According to DFT-LDA, B3 aluminium arsenide (biaxially strained by +0.75% in the (001) plane) has a volume of 22.5 Å³/atom. Measurements on unstrained AlAs (F-43m) find a volume of 22.67 Å³/atom (diffraction).
According to PET-OMat-S (machine-learned potential), ordered BaTeSe<sub>0.5</sub>S<sub>0.5</sub> [P1] (biaxially strained by -2.4% in the (001) plane) has a lowest optical phonon at the zone centre (negative if imaginary) of 30.54 cm⁻¹.
At the BLYP level, Hf<sub>4</sub>CO [P2/m] shows a volume of 16.5 Å³/atom.
At the GGA-PBEsol level, barium metaniobate [C2/m] shows an elastic Debye temperature of 380.2 K.